DFT results

Within r2SCAN meta-GGA, monoclinic Ni3Se4 (001) (5.3 Å film) is found to have a surface energy γ of 0.72 J/m2. NbMoIr4Al2 (No. 123) was studied in DFT (PBEsol), where its mean atomic volume equals 14.2 Å3/atom. ordered MgS0.5Te0.5 (110) (No. 122) (6.4 Å film) was studied in MS1, where its electron affinity equals 2.73 eV. Ni5Cu (11-20) (No. 187) (4.9 Å film) was studied in r2SCAN meta-GGA, where its surface energy γ equals 2.35 J/m2. full-Heusler Ba2AuSb (110) (5.7 Å film) was studied in HSE06 hybrid DFT, where its ionisation energy equals 3.03 eV. Within HSE06 hybrid DFT, Al4TiGeO10 (No. 38) is found to have a calculated widest gap in the density of states around EF of 5.072 eV and a calculated E_gap (HOMO-LUMO) of 5.072 eV. Within DFT (PBEsol), a neutral aluminum vacancy (V_Al) in Fe5GaAl2 (No. 139) (32-atom cell) is found to have a D(E) averaged from about 0.4 eV below to about 0.4 eV above EF of 1.037 states/eV per atom, a spin polarization near EF of -31.03 %, a M_tot per cell of 27.75 μ_B and a highest spin moment of any atom of 2.383 μ_B. Within HSE03+SOC, the (10-10) surface of LaScPd2Ga2 (P-3m1) (11.5 Å film) (remark: doubtful: it includes the strain energy of another functional's geometry) is found to have a surface energy γ of 1.49 J/m2. Within HSE06 hybrid DFT, TaCoNi2 (No. 119) is found to have a calculated VBM–CBM gap of 0.00 eV. AgF2H (11-20) (No. 166) (5.5 Å film) was studied in DFT (PBEsol), where its ionisation energy equals 5.91 eV. Within DD-PBE0, a lead-on-silicon substitution (Pb_Si) in Ag2ZnSiO4 (No. 7) (1 in 4) is found to have a calculated E_gap (HOMO-LUMO) of 1.857 eV. CoPS (001) (No. 14) (13.3 Å film) was studied in DFT (PBEsol), where its surface energy γ equals 1.19 J/m2. Within r²SCAN+rVV10, the neutral hydrogen interstitial (H_i) in Mg6TiO8 (No. 225) (30-atom cell) is found to have a M_tot per cell of 1 μ_B and a highest spin moment of any atom of 0.466 μ_B. Within r2SCAN meta-GGA, the (001) surface of YAuSi (Pnma) (11.6 Å film) is found to have a WF of 3.09 eV. In experiments on undoped CuGaSe2 (chalcopyrite, I-42d), the band gap is 1.7 eV (298 K). Nb substituting for Cu in chalcopyrite CuGaSe2 (I-42d) (1 in 10) was studied in HSE06 hybrid DFT, where its calculated widest gap in the density of states around EF equals 1.136 eV and its calculated E_gap (HOMO-LUMO) equals 0.091 eV. As measured, BaZr0.5Sn0.5O3 (alloy, Pm-3m) has a band gap of 4.2 eV (UV-vis diffuse reflectance at room temperature). Within HSE06 hybrid DFT, Ba2ZrSnO6 (Fm-3m) is found to have a calculated VBM–CBM gap of 5.94 eV. BeCd3Te2Se2 (No. 35) was studied in r²SCAN-L, where its electron effective mass m* equals 0.13 m0. Within HSE06 hybrid DFT, BaLa2Co (11-20) (No. 160) (6.1 Å film) (remark: doubtful: it includes the strain energy of another functional's geometry) is found to have a surface energy γ of 0.59 J/m2. A neutral phosphorus antisite on the palladium site (P_Pd) in LaPd4P2 (No. 136) (28-atom cell, from the pure elements) was studied in DFT (PBEsol), where its formation enthalpy equals 0.76 eV. Within r2SCAN meta-GGA, MgCdHgTe3 (010) (No. 8) (9.2 Å film) is found to have a surface energy γ of 0.26 J/m2. Co2Ag (10-11) (No. 164) (6.7 Å film) was studied in DFT (PBEsol), where its WF equals 4.92 eV. Within DFT (PBEsol), a nitrogen-on-oxygen substitution (N_O) in hexagonal Gd2O2S (8.33% N) is found to have a lattice parameter a of 3.825 Å, a length of lattice vector c of 6.594 Å, a mean dopant-site bond length (CN = 4) of 2.295 Å and a change in cell volume per atom of 0.236 %. Within HSEsol, YbPdPb (No. 189) is found to have a D(E) averaged from about 0.4 eV below to about 0.4 eV above EF of 0.444 states/eV per atom. A neutral tellurium vacancy (V_Te) (site 5 of 5) in ordered Hf0.2Ti0.8Te2 (No. 164) (45-atom cell) was studied in mBEEF, where its D(E) averaged from about 0.4 eV below to about 0.4 eV above EF equals 0.506 states/eV per atom. A neutral Au vacancy in Ti4AuAg (P4/mmm) (24-atom cell) was studied in r2SCAN meta-GGA, where its average outward breathing displacement of the defect's nearest neighbours equals -0.034 Å and its maximum host-atom displacement equals 0.054 Å. Within DFT (PBEsol), TiTa3Nb2Ge3 (No. 146) (remark: doubtful: the cell and its end members may not have kept one structure) is found to have a ΔE_mix vs. R3 TiNb5Ge3 and R3 TiTa5Ge3 of 2.516 meV per atom. Within r2SCAN meta-GGA, an antimony-on-tellurium substitution (Sb_Te) in ordered InTe0.25S0.75 (No. 6) (1 in 4) is found to have a lattice parameter a of 4.763 Å, a b lattice parameter of 4.092 Å, a length of lattice vector c of 10.97 Å, a mean dopant-site bond length (CN = 3) of 2.826 Å and a change in cell volume per atom of -2.152 %. Within PET-MAD-S 1.6 (machine-learned potential), Cd substituting for In in LiCuIn2Se4 (I-42m) (1 in 8) is found to have a ΔE_sub of 0.47 eV. Within HSE06 hybrid DFT, a magnesium-on-beryllium substitution (Mg_Be) in BeCdSe2 (No. 31) (1 in 8) is found to have a ΔE_sub of -1.01 eV. CoNi3Cu2Al6 (No. 99) was studied in DFT-LDA, where its D(E) averaged from about 0.4 eV below to about 0.4 eV above EF equals 0.358 states/eV per atom, its spin polarization near EF equals 1.23 % and its highest spin moment of any atom equals 0.197 μ_B. Within DFT (PBEsol), Mn substituting for Ag in LaAgO (P4/nmm) (1 in 8) (remark: doubtful: the moment doesn't fit the electron count, so bands are partly filled on this k-mesh) is found to have a M_tot per cell of 4.444 μ_B and a highest spin moment of any atom of 4.173 μ_B. Within DD-r²SCANH, a neutral Ti vacancy (site 2 of 2) in HfTi2SiO8 (P2) (24-atom cell) (remark: doubtful) is found to have a calculated widest gap in the density of states around EF of 2.286 eV.